DFT results

## Be4 Cu1 Zn1 (F-43m), V_{Cu}⁰ defect, 48-atom cell
DFT-PBE results
density of states within about 0.4 eV of the Fermi level: 0.159 states/eV per atom

## rock-salt HfN (Fm-3m)
DFT (LDA) results
density of states within about 0.2 eV of the Fermi level: 0.294 states/eV per atom
mean Fermi velocity: 11.20 10⁵ m/s

## Al1 Ga2 N3 (Imm2)
DFT-PBE results
calculated band gap: 2.3 eV
observed: Al1 Ga2 N3 (alloy, P63mc): band gap = 4.09 eV (film, photoluminescence peak)

## Hf2 S8 Ti1 Zr1 (P2/m), 2D sheet, 1 layer
PBE+D3(BJ) results
ionization energy: 6.2 eV

## beta-InGaO3, (100) slab, 12.7 Å film
DFT-PBEsol results
electron affinity: 4.9 eV

## Nb1 S8 W3 (Pmm2), V_{S}⁰ defect (site 2 of 4), 24-atom cell
GFN1-xTB (tight binding) results
density of states within about 0.4 eV of the Fermi level: 0.192 states/eV per atom

## Mo2VS4Se2 (Cm)
PBE+D3(BJ) results
lattice constant a: 12.02 Å
lattice constant b: 3.199 Å
lattice constant c: 9.495 Å
density: 5.556 g/cm³
mean distance to the nearest neighbour: 2.390 Å
β of the conventional cell: 120.0 °

## Al3GaAs4 (P-43m)
PET-MAD-S 1.6 (machine-learned potential) results
volume: 23 Å³/atom

## As5SbSe2Te7 (P3m1), P substituting for Se (3-fold site), 1 in 6
DFT-PBEsol results
lattice constant a: 4.009 Å
lattice constant c: 28.30 Å
mean distance from the doped site to its 3 nearest neighbours: 2.497 Å
change in volume per atom: -1.411 %

## Cl1 Cu1, thin (110)-oriented layer, about 9 Å thick, with Br for the outermost Cl
DFT-PBEsol results
ionization energy: 5.1 eV

## rocksalt MgS (Fm-3m), (001) slab, 13.1 Å film
HSE06@PBE results
electron affinity: 2.4 eV

## zincblende InBi, (110) slab, 7.1 Å film
DFT-PBEsol results
remark: doubtful
density of states within about 0.2 eV of the Fermi level: 0.129 states/eV per atom

## 2H-CuInO2 (P63/mmc), (11-20) slab, 5.0 Å film
DFT-PBEsol results
calculated smallest direct gap: 0.335 eV

## Ge1 Hf1 O8 Si1 Zr1 (Pm)
DFT-PBEsol results
remark: doubtful: it includes the strain energy of another functional's geometry
energy of formation: -2.8 eV/atom

## Au1 Pd1 Sn8 (C222), (010) slab, 5.8 Å film
vdW-DF-cx results
calculated band gap: 0.0 eV

## O2 Pt1 Zn1 (P4/nmm), 2D sheet, 1 layer
LAK results
electron affinity: 4.7 eV

## C15 HfZn2, Zr_{Hf} defect, 1 in 8
revPBE results
remark: doubtful: it includes the strain energy of another functional's geometry
substitution energy: -0.2 eV

## MgIn2Se4 (R-3m), sheet, 2 layers
PBE+D3(BJ) results
ionization energy: 5.4 eV

## Ge1 Hf1 N4 O2 Si2 (P1)
DFT-PBE results
mean distance from Hf to its 4 nearest neighbours: 2.028 Å

## Mo1 Nb1 S8 W2 (Pmm2), S_{W}⁰ defect (site 1 of 2), 24-atom cell, from the pure elements
PBE+D3(BJ) results
defect formation energy: 4.6 eV

## Au1 Na2 (I4/mcm)
DFT-PBE results
calculated band gap: 0.0 eV

## Bi4Sb4Se5STe6 (Pm)
PBE+D3(BJ) results
remark: doubtful: the gap is so narrow that the bands may be inverted
hole mass (harmonic mean over directions): 0.179 m_e

## SnGeSeTe (Pmc21), sheet, 1 layer
DFT (r2SCAN) results
calculated band gap: 1.0 eV

## In6 N5 P1 (P3m1)
revPBE results
density of states within about 0.4 eV of the Fermi level: 0.066 states/eV per atom